Calculated properties

## SnPb₂SSeTe (Amm2, No. 38)
PBEsol results
mean electron mass: 0.30 m_e

## HfZrSiGeO₈ (I-4m2, No. 119)
r2SCAN results
volume: 11 Å³/atom

## K₃ClBr₂ (P-3m1, No. 164), at 0.5 GPa
r2SCAN results
change in volume: -2.742 %

## intermetallic FeMnNi (I4mm, No. 107)
PBEsol results
remark: doubtful
net moment: 0.2 μB/atom

## Li2TeO3 (P321)
r2SCAN results
volume: 13 Å³/atom
measured: Li2TeO3 (C2/m): volume 27.53 Å³/atom (diffraction)

## In₂SbN (P-4m2, No. 115)
PBEsol results
density: 6.430 g/cm³
mean distance to the nearest neighbour: 2.371 Å
mean distance from Sb to its 4 nearest neighbours: 2.879 Å
mean distance from N to its 4 nearest neighbours: 2.201 Å

## Li₂ThPbSe₄ (lithium thorium lead selenide) (P2/m, No. 10)
r2SCAN results
lowest optical phonon at the zone centre (negative if imaginary): -33.67 cm⁻¹
mean electronic relative permittivity: 7.087
long-wavelength refractive index (mean over directions): 2.662

## Ge3Sn5 (R3m)
HSE06 results
calculated band gap: 0.0 eV

## LuAuSi (lutetium gold silicide) (P6₃mc, No. 186), lattice fixed to that of LaAuSi
HSE06 results
remark: doubtful
calculated band gap: 0.0 eV

## Cd6HfO8 (Fm-3m), on the lattice of Ca6HfO8
HISS results
remark: without LO-TO splitting
top optical phonon: 622 cm-1

## ZnIn₂SnO₆ (zinc indium tin oxide) (R3, No. 146)
PBEsol results
elastic Debye temperature: 416.9 K

## intermetallic Ca₂AuBi (Fm-3m, No. 225), biaxially strained by -2.25% in the (001) plane, cell otherwise fixed
PBEsol results
remark: without LO-TO splitting
top optical phonon: 190 cm-1

## intermetallic Ni₈Sn (I4/mmm, No. 139), (001)-plane biaxial strain: -3%
r²SCAN+SOC results
net moment: 0.4 μB/atom

## YAlN₂ (yttrium aluminum nitride) (P3m1, No. 156)
PBEsol results
long-wavelength refractive index (mean over directions): 2.501
birefringence (extraordinary less ordinary index): -0.136

## Ag₆AsPS₈ (Pm, No. 6)
DD-RSH-CAM results
calculated band gap: 2.2 eV

## Ga₃AlSb₃N (Pmm2, No. 25)
r2SCAN results
density of states within about 0.4 eV of the Fermi level: 0.109 states/eV per atom

## NbGaBr₆ (niobium gallium bromide) (R-3, No. 148)
TM results
energy of formation: -0.9 eV/atom

## Cs₂MgCdBr₆ (cesium magnesium cadmium bromide) (Fm-3m, No. 225)
mBEEF results
mean electron mass: 0.27 m_e

## SrGaN (strontium gallium nitride) (P4/nmm, No. 129)
r²SCAN+D3(BJ) results
energy of formation: -0.8 eV/atom

## Ag₂CuTaTe₄ (silver copper tantalum telluride) (P-42m, No. 111), at 1.5 GPa
r2SCAN results
volume: 29 Å³/atom

## Na₄H₄TeSSe₂ (Cm, No. 8)
r²SCAN+D3(BJ)-ATM+SOC results
volume: 20 Å³/atom

## In₂Al₂PAs₃ (P-4m2, No. 115)
r2SCAN results
energy of formation: -0.5 eV/atom

## intermetallic V₂Pd (P4/nmm, No. 129), at 2 GPa
r2SCAN results
remark: without LO-TO splitting
top optical phonon: 338 cm-1

## PbSe (lead selenide) (P3m1, No. 156)
r²SCAN+rVV10 results
calculated smallest direct gap: 1.569 eV
measured: PbSe (rocksalt, Fm-3m): smallest direct gap 0.29 eV (300 K)

## Hg2GeTe4 (I-4), +3.38% shear strain between [001] and [100]
rev-vdW-DF2 results
energy relative to the unstrained cell: 2.046 meV/atom
shear stress: 0.573 GPa

## HfSi2O6 (Cm)
MVS results
hole mass (harmonic mean over directions): 1.851 m_e

## PtSeBr₂ (P2₁/m, No. 11)
HSE06 results
calculated band gap: 1.9 eV

## calcium ferrite-type SrIn₂O₄, (001)-plane biaxial strain: +1.6%
r2SCAN results
remark: without LO-TO splitting
top optical phonon: 605 cm-1

## ordered MnS₀.₅Te₀.₅ (Pmn2₁, No. 31), at 1.5 GPa
PBEsol results
volume: 24 Å³/atom

## MgY₂F₈ (magnesium yttrium fluoride) (C2/m, No. 12), uniaxial strain ε = -1.5% along [010]
r²SCAN+D3(BJ)-ATM results
lowest optical phonon at the zone centre (negative if imaginary): 113.1 cm⁻¹
mean electronic relative permittivity: 2.265
long-wavelength refractive index (mean over directions): 1.505

## KAgF₆ (potassium silver fluoride) (R-3m, No. 166), at 1.5 GPa
r2SCAN results
remark: doubtful: two programs disagree under PBEsol
lowest optical phonon at the zone centre (negative if imaginary): -61.72 cm⁻¹

## CsPdO₆Cl (P312, No. 149)
r2SCAN results
volume: 15 Å³/atom